Computed values

According to HSE06, a two-dimensional crystal of MgSnI<sub>5</sub>Br (remark: doubtful) has a conduction band minimum below the vacuum level of 5.31 eV. According to r²SCAN, the (010) facet of ferroelectric NaNO<sub>2</sub> (d<sub>slab</sub> = 13.5 Å) has a conduction band minimum below the vacuum level of 4.32 eV. According to HSE06@PBE, the (100) surface of InGaP2 (Pmn21) (4.0 Å film) has a conduction band minimum below the vacuum level of 3.43 eV. According to LDA, a two-dimensional crystal of 2H-MoTe<sub>2</sub> (4-layer stack) has a conduction band minimum below the vacuum level of 4.23 eV. Experiment gives MoTe2 (P63/mmc) an electron affinity of 4.14 eV (film, 5.6 nm, UPS valence edge combined with the Tauc gap).